Calculated properties

PBE+D3(BJ) gives NaCl-type sodium bromide (-3.6% biaxial strain in the (001) plane) an orientationally averaged effective hole mass (harmonic average) of 0.910 m_0, a total energy per atom referenced to zero strain of 13.99 meV/atom and a mean in-plane stress σ∥ (positive = tensile) of -2.686 GPa.
DFT (LDA) gives tetragonal SnCdO2 in P4mm (on the lattice of SnMgO2) a theoretical band gap of 0.5 eV.
DFT (r2SCAN) predicts that orthorhombic molybdenum(VI) oxide in Cmcm (remark: doubtful: it includes the strain energy of another functional's geometry) has an energy relative to the Pnma phase of 20.06 meV/atom.
DFT-PBE gives tetragonal HoCo4B4 in P42/nmc a ΔEf of -0.5 eV/atom.
DFT-PBE predicts that a 2D form of TiSnS4 has a lattice parameter a of 3.556 Å, a unit-cell parameter b of 6.291 Å, an average distance from each atom to its closest neighbor of 2.486 Å, a thickness excluding van der Waals radii of 2.901 Å, a shortest center-to-vertex distance in the Sn coordination polyhedron of 2.548 Å and a longest Sn–X distance (X = first-shell neighbor) of 2.623 Å.
DFT-PBEsol predicts that orthorhombic RuWO5 in Amm2 (+1.5% biaxial strain in the (100) plane, other dimensions held) has a N(EF) of 0.228 states/eV per atom and a mean in-plane stress σ∥ (positive = tensile) of 7.316 GPa.
PET-MAD-S 1.6 (machine-learned potential) predicts that cubic copper germanide in Pm-3m has a cell volume per atom of 12 A^3/atom.
r2SCAN+rVV10 gives monoclinic WPtS2Se2 in C2/m (at 2 GPa) a cell volume per atom of 20 A^3/atom.
DFT-PBE predicts that orthorhombic Co3Ni5B4 in Amm2 (at 2 GPa) has a net magnetic moment μ of 0.1 μB per atom.
DFT-PBE gives tetragonal BiSmCuO4 in I4mm (+1.6% uniaxial strain along [100]) a net magnetic moment μ of 0.7 μB per atom.
hybrid DFT (HSE06) gives trigonal InAl2N3 in P3m1 a theoretical band gap of 2.2 eV.
r2SCAN+rVV10 predicts that orthorhombic CdZnSnO4 in Pmc21 (at 16 GPa) has a theoretical band gap of 1.4 eV.
rev-vdW-DF2 gives rhombohedral SnGe4STe4 in R3m (+0.75% biaxial strain in the (11-20) plane) a total energy per atom referenced to zero strain of 0.660 meV/atom and a mean in-plane stress σ∥ (positive = tensile) of 0.573 GPa.
DFT (LDA) predicts that rhombohedral Hf2Pb3C3Sn2 in R3m (at 6 GPa) has a lattice parameter a of 3.379 Å, a cell parameter along the c axis of 58.30 Å, a calculated density of 10.82 g/cm3, an average distance from each atom to its closest neighbor of 2.338 Å, a shortest center-to-vertex distance in the Pb coordination polyhedron of 2.157 Å and a longest Pb–X distance (X = first-shell neighbor) of 2.217 Å.
PET-OMat-S (machine-learned potential) predicts that tetragonal CsTiICl2 in P4/mmm (-1.5% uniaxial strain along [100]) has a cell volume per atom of 32 A^3/atom.
DFT-PBEsol gives a 2D form of ZrSSe (remark: doubtful) an EA of 5.2 eV.
CHGNet 0.3.0 (machine-learned potential) gives rock-salt PbTe in Fm-3m a cell volume per atom of 36 A^3/atom. As measured, PbTe (Fm-3m) has a volume of 33.73 Å³/atom (diffraction).
DFT (LDA) gives Hf3SiO8 in Immm a theoretical minimum direct band gap of 2.686 eV.
DFT-PBE predicts that cubic perovskite strontium stannate has a B0 of 142 GPa.
DFT-PBEsol gives Ta3AlC2 in P63/mmc (+1.2% biaxial strain in the (0001) plane) a DOS near EF (about ±0.4 eV) of 0.230 states/eV per atom, a total energy per atom referenced to zero strain of 5.693 meV/atom and a mean in-plane stress σ∥ (positive = tensile) of 5.654 GPa.
DFT-PBE predicts that cubic hafnia has a ΔEf of -3.4 eV/atom. As measured, HfO2 (phase not stated) has a formation enthalpy of -3.849 eV/atom (298 K).
DFT (LDA) gives ScAlO3 in R3c (-0.8% biaxial strain in the (0001) plane) a lattice parameter a of 4.985 Å, a cell parameter along the c axis of 13.10 Å, a calculated density of 4.237 g/cm3, an average distance from each atom to its closest neighbor of 1.888 Å, a shortest center-to-vertex distance in the O coordination polyhedron of 1.854 Å and a longest O–X distance (X = first-shell neighbor) of 2.167 Å. As measured, unstrained ScAlO3 (perovskite, Pnma) has a density of 4.28 g/cm³.
DFT-PBEsol predicts that L10 PdFe (spins alternating (110) planes) (remark: doubtful) has a DOS near EF (about ±0.4 eV) of 1.649 states/eV per atom.
DFT-PBE predicts that double perovskite Ba2CoWO6 (+0.75% biaxial strain in the (001) plane) has a net magnetic moment μ of 0.3 μB per atom. Experiment gives unstrained Ba2CoWO6 (Fm-3m) a saturation moment per atom of 0.21 μB (in a saturating field, 1.6 K, pulsed-field magnetization).